Computed values

Formula	Symmetry	Case	Theory	Average volume per atom [Å³/atom]	measured
CrPd2Cu6	C2/m	-	DFT (PBEsol)	12	-
AlGa3InSb5	Cm, monoclinic	+3% uniaxial strain along [1-100]	DFT (r2SCAN)	31	-
Al4GaAs4Sb	Imm2, orthorhombic	-0.75% biaxial strain in the (001) plane	DFT (r2SCAN)	24	-
indium selenide bromide	P6_3mc, hexagonal	-	DFT-LDA	27	-
AlNi12Sb3	P4/mmm, tetragonal	-	hybrid DFT (HSE06)	12	-
C6HBr2N3O6	C2	-	SevenNet-l3i5+D3(BJ) (machine-learned potential)	14	volume 14.61 Å³/atom (296 K, diffraction)
ZnAg2Ba2O2S2	I4/mmm, tetragonal	-	r2SCAN+D3(BJ)	19	-
Al6AgCo	R3m, rhombohedral	-	SevenNet-0 (machine-learned potential)	16	-
Ga3Al3S6TeSe2	Cm, monoclinic	+2% biaxial strain in the (001) plane	DFT (PBEsol)	24	-
Ni2B	Immm	at 4 GPa	DFT (PBEsol)	9	Ni2B (I4/mcm) at ambient pressure: volume 8.82 Å³/atom (diffraction)
Mg2GeSe4	Fd-3m, cubic	+0.75% biaxial strain in the (001) plane	LC-ωPBE	22	-
K2NiF4-type calcium orthogermanate	-	+0.75% biaxial strain in the (001) plane	rigid-ion Morse (force field)	12	unstrained Ca2GeO4 (Pnma): volume 14.46 Å³/atom (295 K, diffraction)
Ge6SSe3Te2	P3m1, trigonal	+2% biaxial strain in the (0001) plane	PET-MAD-S 1.6 (machine-learned potential)	25	-
Ga2TeSe4	I4/m, tetragonal	+1% uniaxial strain along [001]	DFT (PBEsol)	25	-
Cr6C5	C2/m, monoclinic	-	DFT (r2SCAN)	9	-
TiPt	C2/m, monoclinic	-	DFT (PBEsol)	15	TiPt (Pm-3m): volume 16.26 Å³/atom (diffraction)
InGaO3	P2/m, monoclinic	-	DFT (r2SCAN)	17	InGaO3 (P63/mmc): volume 11.42 Å³/atom (diffraction)
CoIrNiAl	Pmmm	-	MS-B86bl	12	-
Si4AsN3O2	P1, triclinic	P1 order with 42% unlike pairs	DFT (r2SCAN)	13	-
Au4PdY	F-43m, cubic	-	r2SCAN-L	20	-
Pt5Ir	C2/m, monoclinic	at 16 GPa	DFT (r2SCAN)	14	-
ScYCSe	P6_3mc, hexagonal	-	hybrid DFT (HSE06)	18	-
PtVNb2	P4_2/mmc, tetragonal	spins alternating (001) planes	hybrid DFT (HSE06)	16	-
HfCaSiGeO7	P1, triclinic	-	hybrid DFT (HSE06)	13	-
Rh5Pt	P-62m	-	DFT (r2SCAN)	14	-
FeNi5As	P4/mmm	-	DFT (PBEsol)	12	-
C3Se8	P-1, triclinic	-	rVV10	24	-
MgAg2SiS2Se2	C2, monoclinic	-	DFT (r2SCAN)	23	-
ZnGeS3	R-3, rhombohedral	-	MACE-MPA-0 (machine-learned potential)	21	-
Al3Pt	P6_3/mmc, hexagonal	-	hybrid DFT (HSE06)	16	-
Y4SeS4	C2/m	-	DFT (PBEsol)	23	-
NiTa8	I4/mmm, tetragonal	-	DFT (r2SCAN)	17	-